compound & symmetry & case & method & remark & result & experiment \\
\hline
tristrontium diarsenide & Cmcm & - & r²SCAN & - & theoretical minimum direct band gap 1.07 eV & - \\
NiPtGeO5 & P1 & - & r²SCAN+U & - & ρ 7.61 g/cc; ΔE vs. competing phases 74 meV per atom & - \\
Mg5Fe3H20 & I-4m2 & - & r²SCAN & - & enthalpy of formation -0.21 eV/atom & - \\
TiMnCo4Ge2 & Amm2 & - & r²SCAN & - & net magnetic moment μ 0.88 Bohr magnetons per atom & Co2Mn0.5Ti0.5Ge (alloy, Fm-3m): saturation moment per atom = 0.85 μB (low temperature compared to Tc, SQUID magnetometry) \\
GeSi3O8 & Cc & - & r²SCAN & - & enthalpy of formation -2.69 eV/atom & - \\
Nb8Si & R-3 & - & r²SCAN & - & theoretical energy gap 0.00 eV & - \\
Mn3Pt2Se8 & C2/m & - & r²SCAN & - & ρ 6.71 g/cc; ΔE vs. competing phases 40 meV per atom; cohesive energy (E_coh) 3.79 eV/atom; density of states at the Fermi level 0.19 per eV per atom & - \\
VB2O4 & C2/c & start: r²SCAN & DFT (r²SCAN) & - & starting DFT (r2SCAN) gap for G0W0 2.94 eV & - \\
Cs2KLi2I5 & Pnma & - & HSE & - & theoretical energy gap 4.66 eV & - \\
LaWO3(010) surface & Pnma & - & r²SCAN & may be polar & E_surf 1.46 J/m² & - \\
MnFeAl2 & Pmmm & - & r²SCAN & - & ρ 5.17 g/cc; ΔE vs. competing phases 29 meV per atom; cohesive energy (E_coh) 4.04 eV/atom; density of states at the Fermi level 0.40 per eV per atom & - \\
copper(II) gallate & Imma & - & r²SCAN+U & - & E(lowest collinear) − E(spin spiral) 0.3 meV per magnetic atom & - \\
Ba2Sc2Te5 & Cmc21 & - & r²SCAN & - & ρ 5.12 g/cc; ΔE vs. competing phases 68 meV per atom; cohesive energy (E_coh) 4.30 eV/atom & - \\
magnesium aluminium oxide & I-42m & - & r²SCAN & - & cell volume per atom 11.9 Å3/atom & MgAl2O4 (Fd-3m): volume = 9.87 Å³/atom (diffraction) \\
Ta2PtTe5 & Cmcm & no spin & r²SCAN+rVV10 & - & enthalpy of formation -0.43 eV/atom & - \\
P4S10 & R3 & - & r²SCAN+D4 & - & enthalpy of formation -0.18 eV/atom & P4S10 (P-1): formation enthalpy = -309.2 kJ/mol (298 K) \\
CoNiSn & P63/mmc & - & r²SCAN & - & ρ 9.47 g/cc; cohesive energy (E_coh) 4.20 eV/atom; density of states at the Fermi level 0.295 per eV per atom & - \\
Mg7Cd2Fe21O39N & Cm & - & r²SCAN & - & enthalpy of formation -1.83 eV/atom & - \\
Fe2Pd & I4/mmm & - & r²SCAN & - & enthalpy of formation -0.04 eV/atom & - \\
Cs2V2Te2S & Cmmm & - & r²SCAN+rVV10 & - & maximum magnetic moment on an individual atom 2.30 μB; volume magnetization μ_0M 0.00 T; energetic preference for ferromagnetism over the lowest-lying alternative ordering -171 meV per magnetic atom & - \\
Cr3CP & Cmcm & - & r²SCAN & - & ρ 5.86 g/cc; ΔE vs. competing phases 9 meV per atom; cohesive energy (E_coh) 4.53 eV/atom; density of states at the Fermi level 0.23 per eV per atom & - \\
Y3BiO6 & R-3 & - & r²SCAN+rVV10 & - & theoretical energy gap 2.38 eV & - \\
C15H7N5Se & P21 & - & G0W0 from r²SCAN & - & offset of the lowest direct bandgap above the fundamental bandgap in one-shot GW before excitonic corrections 0.02 eV & - \\
Ba2GeO3 & P21/c & - & r²SCAN & - & ρ 5.51 g/cc; ΔE vs. competing phases 58 meV per atom; cohesive energy (E_coh) 5.22 eV/atom & - \\
In2SiO3 & Pnma & - & r²SCAN & - & enthalpy of formation -1.95 eV/atom & - \\
Sr2SbF & C2/m & - & r²SCAN & - & cell volume per atom 28.9 Å3/atom & - \\
CaYMnZrO6(110) surface & Cc & - & r²SCAN & - & E_surf 1.25 J/m² & - \\
CdZn2TeSe2(30-1) surface & Cc & - & r²SCAN+rVV10 & - & E_surf 0.44 J/m² & - \\
HfZr2Se4 & Pnnm & compare: mixture & RPBE against the same mixture relaxed again & - & RPBE formation energy with respect to the mixture of competing phases 67 meV per atom & - \\
Mn3Se2S & P63/mmc & - & r²SCAN+rVV10 & - & net magnetic moment μ 0.00 Bohr magnetons per atom & - \\
B6C2F12 & R-3 & - & HSE06+D3 & - & enthalpy of formation -2.31 eV/atom & - \\
Cu3SiO4 & C2 & - & HSE & - & theoretical minimum direct band gap 1.43 eV; ρ 5.25 g/cc; ΔE vs. competing phases 142 meV per atom & - \\